| Formula | Symmetry | Functional | Result | measured |
|---|---|---|---|---|
| orthorhombic BaBr2 | - | r²SCAN+rVV10 shifted to the HSE06 gap | onset of direct absorption at 1 per μm 5.90 eV; theoretical onset above band gap 0.56 eV; onset of direct absorption at 10 per μm 6.30 eV; direct absorption at 589 nm 0.00 per μm; efficiency of an ideal solar cell 0.5 μm thick by direct absorption 0.0 % | - |
| Zr7O11N2 | P1 | r²SCAN | distance to the next valence band 0.07 eV | - |
| Zn3WN4 | I-42m | HSE | theoretical band gap 3.3 eV | Zn3WN4 (Pmn21): band gap = 4.0 eV (powder, diffuse reflectance) |
| Zr2MnGe2 | P4/mbm | r²SCAN | volume 18 Å³/atom | - |
| Sc6RuPt5 | Cmmm | r²SCAN | plasma frequency 5.88 eV; rms Fermi velocity 6.60 ×10⁵ m/s; resistivity times mean free path 9.88 ×10⁻¹⁶ Ω m²; lowest plasma frequency 5.22 eV; highest plasma frequency 6.22 eV; resistivity times mean free path along best axis 8.94 ×10⁻¹⁶ Ω m² | - |
| Zr6Cu5Al | Immm | r²SCAN | magnetisation 0.19 T; spin polarisation at Fermi level -45 % | - |
| Ca2N2S | C2/c | r²SCAN | energy above hull 39 meV/atom; cohesive energy 4.67 eV/atom; density 2.68 g/cm³ | - |
| BaIrInGe | P4/nmm | r²SCAN | states at Fermi level with spin-orbit coupling 0.27 per eV per atom | - |
| Ca4PBr5 | C2/m | r²SCAN | r2SCAN gap without the coupling 2.35 eV | - |
| C15H18Br3ClO3 | C2 | r²SCAN+rVV10 | energy above hull 248 meV/atom; cohesive energy 4.46 eV/atom; density 2.01 g/cm³ | - |
| Ba2IrCuN | P4/mmm | r²SCAN+rVV10 | absorption of a small sphere in water (400 to 700 nm) 20 μm²/μm³; absorption of a small sphere in water (700 to 1350 nm) 7.3 μm²/μm³ | - |
| Al2VO5 | Cmcm | r²SCAN+U | mean Bader charge (Al) 2.59 e; mean Bader charge (V) 2.22 e; mean Bader charge (O) -1.48 e | - |
| Ca8N4S | F-43m | r²SCAN with spin–orbit coupling | valence spin splitting 0.00 meV; conduction spin splitting 0.00 meV | - |
| Sr2PdSn2 | C2/m | r²SCAN | resistivity times mean free path along worst axis 46.2 ×10⁻¹⁶ Ω m² | - |
| Ca5Ge2Te2 | Cmce | HSE | theoretical band gap 1.5 eV | - |
| Co8Ni3 | C2/m | r²SCAN | theoretical band gap 0.0 eV | - |